First-principles data

According to r²SCAN+rVV10, orthorhombic Au2S (gold(I) sulfide) in Pbcm has a net spin moment of 0.0 μB per atom.

At the DFT (PBEsol) level, orthorhombic ZnY3C in Cmcm shows a net spin moment of 0.0 μB per atom.

According to r2SCAN meta-GGA, tetragonal GaMg3Sr in P4/nmm has a density of 2.99 g/cc, a signed distance to the hull of all other phases (positive above) of 1 meV atom⁻¹, a cohesive energy per atom of 2.19 eV atom⁻¹ and an electronic density of states at the Fermi level N(E_F) of 0.30 per eV per atom.

At the DFT (PBEsol) level, hexagonal SnPdMg in P6_3mc shows a density of 7.21 g/cc and an electronic density of states at the Fermi level N(E_F) of 0.36 per eV per atom.

At the r²SCAN+U level, rhombohedral MnLiBr3 in R-3 shows a formation energy from the elements of -1.4 eV atom⁻¹.

As measured, KI (Fm-3m) has an electronic permittivity of 2.62. At the r2SCAN meta-GGA level, cubic KI (potassium iodide) in Fm-3m shows an optical dielectric constant calculated with r2SCAN of 2.78.

At the HSE06 hybrid DFT level, monoclinic NaO2H in Cm (remark: without LO-TO splitting) shows an ω_max(Γ) of 2785 1/cm.

At the r2SCAN meta-GGA level, monoclinic Ir2NbB2 in Cc shows a spin polarization of the current (negative for minority spin) of 0.0 %, a smallest unscreened plasma frequency for any polarisation direction of 1.88 eV, a max. eigenvalue of the ω_p tensor of 2.91 eV, a resistivity scaling figure of merit ρ_0 × λ of 23.8 10⁻¹⁶ Ω m², a ρλ along the best axis of 17.8 10⁻¹⁶ Ω m² and a resistivity scaling figure of merit ρ_0 × λ (worst axis) of 40.4 10⁻¹⁶ Ω m².